Pt3Cd7 (space group R3) by r²SCAN -> mass per unit volume 10.44 g/cm^3, ΔE vs. competing phases 82 meV atom⁻¹, atomization energy per atom 2.72 eV per atom, N(E$_{F}$) 0.37 per eV per atom
RbCuTe (space group P213) by GGA-PBEsol -> bulk elastic modulus 32 GPa
W$_{2}$NiO$_{7}$ (space group P2/c, #13), (010) surface plane by r2SCAN+U+rVV10 -> semi-local DFT ionization potential (IP) 9.47 eV, χ (semilocal DFT) 6.59 eV
GaCo$_{3}$FeTi$_{2}$Ge (space group R3m, #160), (01-18) surface plane by r²SCAN -> surface energy σ 2.15 J m⁻²
CaCs$_{6}$Ge$_{8}$ (space group Pa-3, #205), (210) surface plane by r²SCAN -> surface energy σ 0.27 J m⁻²
beta-AuSe (space group C2/m) by r2SCAN+rVV10 -> E$_{f}$ -0.09 eV per atom; vs measured: formation enthalpy = -7.95 kJ/mol, or -0.0412 eV/atom (powder, 298.15 K, Knudsen effusion vapour pressure)
Ca3CdZnAs2S2 (space group R-3m), neutral S vacancy, S-rich by r2SCAN+rVV10 -> defect formation enthalpy ΔH$_{f}$ 5.38 eV
Zn2SiO4 (space group I-42d), (110) surface, against: CdTe by r²SCAN (remark: about 2.1 eV less on a face of like energy) -> semi-local DFT ionization potential (IP) 8.81 eV, χ (semilocal DFT) 5.42 eV
Ti$_{2}$Sb$_{3}$Se$_{2}$S$_{2}$ (space group P-1, #2) by r2SCAN+D4 -> bulk elastic modulus 31 GPa
Y$_{2}$CSe (space group P6$_{3}$/mmc, #194) by r²SCAN -> computed E$_{g}$^dir 0.63 eV
Cs$_{2}$TeBrClF$_{4}$ (space group P-1, #2) by r²SCAN -> energy gain upon hole self-trapping 1.21 eV, ε$_{STH}$ − ε$_{VBM}$ 2.67 eV
Ti$_{6}$Mg$_{21}$O$_{26}$ (space group Fm-3m, #225) by r²SCAN -> ε$_{∞}$ (r2SCAN) 4.01